rev-vdW-DF2 run on BN (space group Fmm2), -1% uniaxial strain along [010] finished: lowest ω_opt(Γ) (< 0 if imaginary) = 742.4 1/cm
BLYP run on In2S3 (space group R-3c), +0.8% biaxial strain in the (0001) plane finished: cell volume per atom = 25.1 Å³ per atom [experimental value: unstrained In2S3 (R-3c): volume 21.83 Å³/atom (diffraction)]
DFT-PBEsol run on GaCaLiAs2 (space group P3m1), -3.6% biaxial strain in the (0001) plane, other dimensions held finished: ⟨dNN⟩ = 2.515 Å, minimum first-shell distance around Ca = 2.814 Å, longest Ca–neighbour distance in the first coordination sphere = 3.310 Å
DFT-r2SCAN run on CaLaAuSi3 (space group Amm2) finished: ρ = 5.782 g cm⁻³, ⟨dNN⟩ = 2.640 Å, length of lattice vector a = 4.246 Å, lattice parameter b = 8.767 Å, unit cell dimension c = 14.20 Å, Ca-site bond length averaged over the 12 nearest neighbours = 3.255 Å
DFT-PBE run on ordered AlP0.25As0.75 (space group Pmm2), -2.4% biaxial strain in the (001) plane, other dimensions held finished: calculated smallest direct gap = 1.470 eV
DFT-r2SCAN run on InAgAsCl (space group P3m1), +2% biaxial strain in the (0001) plane finished: energy relative to the unstrained structure = 5.541 meV/atom, ⟨σ∥⟩ (tension positive) = 1.551 GPa
PET-OMat-S (machine-learned potential) run on ordered Rb0.5K0.5CaF3 (space group Fm-3m), +3% uniaxial strain along [001], other dimensions held finished: energy relative to the unstrained structure = 4.663 meV/atom, uniaxial stress (+ tensile, − compressive) = 2.596 GPa
GFN1-xTB (tight binding) run on BeTe (space group F-43m) finished: cell volume per atom = 21.4 Å³ per atom
DFT-PBE run on epsilon-HfH2 (space group I4/mmm) finished: density of electronic states g(E) within roughly 0.2 eV on either side of the Fermi level = 0.181 states/eV per atom, average Fermi velocity = 4.768 10⁵ m/s, direction-averaged ωp = 3.945 eV, in-plane Drude plasma frequency = 3.904 eV, intraband plasma energy for polarisation parallel to the c axis = 4.026 eV, orientationally averaged ρλ figure of merit = 18.95 10⁻¹⁶ Ω m²
PBEsol+U run on NaLaTi2O6 (space group P4/mmm) finished: calculated VBM–CBM gap = 2.36 eV
DFT-PBEsol run on Ni6PtFe (space group P4/mmm), +2.4% shear strain between [110] and [001] finished: ⟨dNN⟩ = 2.451 Å, minimum first-shell distance around Ni = 2.431 Å, longest Ni–neighbour distance in the first coordination sphere = 2.586 Å
DFT-PBEsol run on Cu2Ni2Co (space group R3m), +1.5% biaxial strain in the (0001) plane, other dimensions held finished: density of electronic states g(E) within roughly 0.2 eV on either side of the Fermi level = 0.997 states/eV per atom, spin polarization ratio near the Fermi energy = -52.78 %, largest atomic spin magnetic moment = 1.688 μB, energy relative to the unstrained structure = 7.155 meV/atom, ⟨σ∥⟩ (tension positive) = 6.775 GPa
DFT-PBEsol run on Sn2CuNi (space group P-3m1) finished: ρ = 8.567 g cm⁻³, ⟨dNN⟩ = 2.556 Å, length of lattice vector a = 3.999 Å, unit cell dimension c = 15.11 Å, Ni-site bond length averaged over the 8 nearest neighbours = 2.576 Å
SevenNet-0+D3(BJ) (machine-learned potential) run on ordered Cd0.2Hg0.8Te (space group I-4m2) finished: Hill-averaged shear modulus GH = 7.15 GPa, E_VRH = 20.25 GPa, second-order elastic constant C11 = 52.04 GPa, second-order elastic constant C12 = 30.14 GPa, second-order elastic constant C13 = 37.24 GPa, second-order elastic constant C33 = 44.88 GPa [experimental value: Cd0.2Hg0.8Te (alloy, F-43m): Young's modulus 48.1 GPa (single crystal, (111) face, Bridgman-grown)]
DFT-r2SCAN run on Mn3TaB4O12 (space group R32) finished: magnetization M = 0.70 μB/atom
WC run on Al2AsSb (space group F-43m) finished: calculated VBM–CBM gap = 0.45 eV